We ran DFT-LDA on trigonal Ba3O9SrTa2 (P-3m1) and found that its calculated VBM–CBM gap is 3.37 eV.

We ran WC on triclinic ordered Sn0.5Ge0.25Si0.25O2 (P-1) and found that its calculated VBM–CBM gap is 1.01 eV.

We ran DFT-LDA on InGaAl2N4 (Pm) and found that its calculated VBM–CBM gap is 1.85 eV.

When a NaCl-type tin monoselenide(001) slab (6.0 Å thick film) is calculated with HSE06 hybrid DFT, the calculated VBM–CBM gap is 1.14 eV. When bulk SnSe (phase not stated) is measured, the band gap is 0.9 eV (indirect, bulk).

We ran DFT (PBEsol) on rhombohedral Cd2Pb2S5Sn (R3m) and found that its calculated VBM–CBM gap is 0.54 eV.

When a two-dimensional (2D) nanosheet of trigonal ordered In0.5Ga0.5Se (P3m1) (1L) is calculated with PBE0@PBE, the calculated VBM–CBM gap is 3.05 eV.

When a rhombohedral bismuth antimonide(11-20) slab (R3m) (4.5 Å thick film) is calculated with PBE0@PBE (remark: doubtful: the step to a band edge, which was taken from another method's bands, may not hold here), the calculated VBM–CBM gap is 0.75 eV.

When a film with its surfaces parallel to the (001) planes of GeRuTi (roughly 12 angstroms thick, using the ordered phase's crystallographic axes, outermost titanium atoms replaced by tantalum) is calculated with DFT (PBE), the calculated VBM–CBM gap is 0.00 eV.

When HfTi3O8 (Pm) is calculated with PBE0, the calculated VBM–CBM gap is 5.25 eV.

We ran DFT (PBE) on a monoclinic ordered Hf0.5Ti0.5Si(110) slab (P2_1/m) (15.1 Å thick film) and found that its calculated VBM–CBM gap is 0.00 eV.

When a (010) film of Ta2AsP (about 8 Å thick ({100} on the underlying tetragonal axes)) is calculated with PW91, the calculated VBM–CBM gap is 0.00 eV.

When a sheet of Janus SnSSe (P3m1) (2 layers) is calculated with HSE06@PBE, the calculated VBM–CBM gap is 1.45 eV. When SnSSe (alloy, P-3m1) is measured, the band gap is 1.59 eV (nanostructure, diffuse reflectance).